[HSE06] orthorhombic GdCoPbSi2 (gadolinium cobalt lead silicide) (space group #39), at 10 GPa: theoretical bandgap = 0.00 eV
[r2SCAN+D3(BJ)] tetragonal CuAs2O4 (space group #135), -1.5% biaxial strain in the (110) plane: theoretical bandgap = 1.45 eV
[mBEEF] Hf7Mo (space group P4/mmm): theoretical bandgap = 0.00 eV
[LDA] L10 TiRh, +3% uniaxial strain along [001], other dimensions held: theoretical bandgap = 0.00 eV; vs experiment: unstrained TiRh (phase not stated): band gap = 0 eV (a metal, no gap)
[OFR2] CaFeN3 (space group Cmcm): theoretical bandgap = 0.00 eV
[HSE06+D3(BJ)] triclinic As4SeO7 (space group #2): theoretical bandgap = 3.54 eV
[r2SCAN] tetragonal Ca2ScCu4Ge3 (calcium scandium copper germanide) (space group #115): theoretical bandgap = 0.00 eV
[r2SCAN] tetragonal La-Au-Cu-Ga compound LaAuCuGa2 (space group #129), +1% biaxial strain in the (001) plane: theoretical bandgap = 0.00 eV
[WC] hexagonal KLuO2 (potassium lutetium oxide) (space group #194), at 20 GPa: theoretical bandgap = 3.58 eV
[HISS] AgZnBi (space group C2/m), +1.2% biaxial strain in the (010) plane: theoretical bandgap = 0.00 eV
[M05] tetragonal SiS2 (space group #140): theoretical bandgap = 4.65 eV
[DD-PBE0] tetragonal AgAlGeO4 (space group #82), +2.4% biaxial strain in the (001) plane: theoretical bandgap = 3.43 eV
[HSE06] tetragonal CsK2InBr4 (cesium potassium indium bromide) (space group #139), at 1 GPa: theoretical bandgap = 3.22 eV
[HSEsol] tetragonal V-Mn-Ir compound V2MnIr9 (space group #123) (remark: not the ground state): theoretical bandgap = 0.00 eV
[r2SCAN+D3(BJ)-ATM] orthorhombic SrPdS2O (space group #63): theoretical bandgap = 0.00 eV
[HSE06] monoclinic HfZrNb4Mo2C6 (space group #6): theoretical bandgap = 0.00 eV
[PBEsol] MnO (space group Cm), at 2 GPa: theoretical bandgap = 0.00 eV; vs experiment: MnO (Fm-3m) at ambient pressure: band gap = 3.6 eV
[HSE06] trigonal Sc3UCo6Ge2 (scandium uranium cobalt germanide) (space group #156), +3% biaxial strain in the (0001) plane, other dimensions held: theoretical bandgap = 0.00 eV
[HSE06] hexagonal Nb-Ni-Al compound Nb2NiAl3 (space group #194): theoretical bandgap = 0.00 eV
[HSE06] corundum-type Ga2O3, +6.75% shear strain between [11-20] and [1-100]: theoretical bandgap = 4.44 eV; vs experiment: unstrained Ga2O3 (α, corundum, R-3c): band gap = 5.1 eV
[HSE06] Rb2GeBr4 (space group I4/mmm), on the lattice of Cs2GeBr4: theoretical bandgap = 1.87 eV
[HSE06] Cu2CdSiSe2Te2 (space group C2), -2% uniaxial strain along [001]: theoretical bandgap = 1.40 eV
[r2SCAN] Cd4HgTe2Se3 (space group Cm): theoretical bandgap = 0.16 eV
[PBEsol+DMFT] monoclinic Fe2PdPtTe8 (iron palladium platinum telluride) (space group #12), +1% biaxial strain in the (001) plane: theoretical bandgap = 0.00 eV